At the r²SCAN level, Rh$_{2}$CaB$_{2}$C (space group No. 139) shows a computed E$_{g}$ of 0.00 eV.
According to TASK, MoLa$_{6}$O$_{12}$ (space group No. 148) has a computed E$_{g}$ of 3.06 eV.
According to HSE, In$_{2}$Te$_{2}$S (space group No. 160) has a computed E$_{g}$ of 1.34 eV.
According to HSE, RbCuPtSe5 (space group P21/m) has a computed E$_{g}$ of 1.93 eV.
According to r2SCAN+U, hafnium titanate (HfTiO$_{4}$) (space group No. 13) (non-spin-polarized) has a computed E$_{g}$ of 3.79 eV. As measured, HfTiO4 (orthorhombic, Pbcn) has an optical gap of 3.42 eV (film, annealed, indirect allowed transition, XPS Hf:Ti 0.38:0.62, optical absorption).
According to r²SCAN, MoTi$_{15}$ (space group No. 187) has a computed E$_{g}$ of 0.00 eV.
At the GGA-PBEsol level, RhLaGe$_{3}$ (space group No. 107) shows a computed E$_{g}$ of 0.00 eV. When it is measured, the band gap is 0 eV (a metal, no gap).
According to DD-RSH-CAM with spin-orbit coupling, Sn$_{2}$Cs$_{2}$O$_{3}$ (space group No. 62) has a computed E$_{g}$ of 4.50 eV.
At the HSE level, potassium orthovanadate (K$_{3}$VO$_{4}$) (space group No. 121) shows a computed E$_{g}$ of 5.19 eV.
At the HSE level, Mg8AgBe7Si16P32 (space group I-4) shows a computed E$_{g}$ of 0.33 eV.
According to HSE, Lu$_{7}$Y$_{8}$CoO$_{32}$ (space group No. 8) has a computed E$_{g}$ of 2.65 eV.
At the r²SCAN level, dysprosium phosphide (DyP) (space group No. 225) (remark: 4f levels left out) shows a computed E$_{g}$ of 0.00 eV.